Simulation summary

AlB2-type vanadium diboride [P6/mmm, #191] / PBEsol / θ<sub>D</sub>^el 1164 K [experiment: Debye temperature = 880 K]
Ta3W2C5 [R-3m], +1.5% biaxial strain in the (0001) plane / PBEsol / theoretical band gap 0.00 eV
aluminium tantalate [P2/c, #13] / PBEsol / theoretical band gap 3.62 eV
Cs<sub>2</sub>BaV<sub>4</sub>O<sub>12</sub> [P4/mmm, #123] / PBEsol / enthalpy of formation -2.56 eV/atom
niobium phosphide [I4<sub>1</sub>md, #109], +1.6% isotropic strain within the (001) plane / PBEsol / softest optical mode frequency at q = 0 (negative if unstable) 177.0 cm-1
Ba2ZrRuO6 [Fm-3m], -3% biaxial strain in the (001) plane, other dimensions held / PBEsol / magnetization M 0.20 μB/atom
Er3Cr4Pd8 [Fm-3m] / PBE / volume per atom 17.4 Å^3/atom
PbZnS<sub>2</sub> [P3m1, #156] / PBEsol / unit-cell edge length a 3.821 Å / lattice constant c 19.32 Å / D<sub>calc</sub> 6.867 g cm⁻³ / mean nearest-neighbour (NN) spacing 2.668 Å
phosphorus pentaselenide [Fdd2, #43], +1.2% isotropic strain within the (100) plane / PBE+rVV10L / m<sub>h</sub>* (harmonic average over directions) 0.826 m0
arsenic [Pm-3m, #221] / LDA / K<sub>0</sub> 94 GPa [experiment: As (R-3m): bulk modulus = 59 GPa]
Ni<sub>3</sub>Fe [R-3m, #166], under 12 GPa / EAM (force field) / volume per atom 10.2 Å^3/atom [experiment: Ni3Fe (Pm-3m) at ambient pressure: volume = 11.14 Å³/atom (diffraction)]
AuScF<sub>4</sub> [Cmmm, #65] / LDA / theoretical lowest direct band-gap energy E<sub>dir</sub> 1.000 eV
In5Ga3Se6S2 [P3m1], +1.6% uniaxial strain along [0001] / LDA / theoretical band gap 0.43 eV
Zr<sub>6</sub>C<sub>5</sub>N [C2/m, #12] / PET-OMat-S (machine-learned potential) / softest optical mode frequency at q = 0 (negative if unstable) 169.2 cm-1
In2AlP2As [P3m1], on the lattice of In2GaP2As / r²SCAN / K<sub>0</sub> 71 GPa
ZrNb2MoN4 [P3m1] / rSCAN / electronic density of states near the Fermi level (within about 0.2 eV) 0.310 states/eV per atom
Ti<sub>2</sub>NbRu<sub>3</sub> [P4/mmm, #123] / PET-OMAD-S (machine-learned potential) / volume per atom 14.5 Å^3/atom
spinel cadmium aluminate, -1.6% uniaxial strain parallel to [001] / PBEsol / strain-induced change in total energy 0.988 meV atom⁻¹ / applied uniaxial stress (σ > 0 for tension) -1.763 GPa
Nb<sub>7</sub>Co<sub>6</sub> μ phase, +0.5% uniaxial strain parallel to [0001] / MS2 / electronic density of states near the Fermi level (within about 0.4 eV) 0.962 states/eV per atom
2H delafossite AuAlO<sub>2</sub>, +0.5% isotropic strain within the (0001) plane / PBEsol / strain-induced change in total energy 0.509 meV atom⁻¹ / average in-plane stress (tensile positive) 1.835 GPa
CdI2-type magnesium iodide, -2% isotropic strain within the (0001) plane / PBE+D3(BJ) / electron effective mass 0.46 m0
ZnZr<sub>2</sub>NiIn [Cmmm, #65], under 10 GPa / PBE / theoretical band gap 0.00 eV
Ba<sub>2</sub>SrMn<sub>3</sub>O<sub>9</sub> [P6<sub>3</sub>/mmc, #194] / PBE+U / enthalpy of formation -2.47 eV/atom
YAgTe2 [P-421m], +2% uniaxial strain along [110] / PBEsol / strain-induced change in total energy 2.055 meV atom⁻¹ / applied uniaxial stress (σ > 0 for tension) 1.177 GPa
MgGaAlO<sub>4</sub> [Imma, #74], +1.5% isotropic strain within the (001) plane / AM05 / m<sub>h</sub>* (harmonic average over directions) 1.587 m0
indium(III) antimonide / PBEsol / K<sub>0</sub> 43 GPa [experiment: bulk modulus = 46.6 GPa (300 K, from measured elastic constants)]
nickel disilicide [Fm-3m, #225], under 8 GPa / PBEsol (remark: without LO-TO splitting) / highest phonon wavenumber at q = 0 (without LO–TO splitting) 359 cm-1
La<sub>2</sub>Pd<sub>2</sub>Cd [P4/mbm, #127] / PBEsol / softest optical mode frequency at q = 0 (negative if unstable) 52.60 cm-1
Sn3Si5 [C2/c], -3.6% uniaxial strain along [100] / PBE / strain-induced change in total energy 11.90 meV atom⁻¹ / applied uniaxial stress (σ > 0 for tension) -4.171 GPa
Sn7Si3 [Imm2], +2% biaxial strain in the (001) plane / PBEsol / electronic density of states near the Fermi level (within about 0.2 eV) 0.512 states/eV per atom / strain-induced change in total energy 3.300 meV atom⁻¹ / average in-plane stress (tensile positive) 1.194 GPa
ordered AlAs<sub>0.5</sub>Sb<sub>0.5</sub> [P-4m2, #115] / HSE03 / theoretical lowest direct band-gap energy E<sub>dir</sub> 1.202 eV
K2NiF4-type C2S / r²SCAN / theoretical band gap 4.88 eV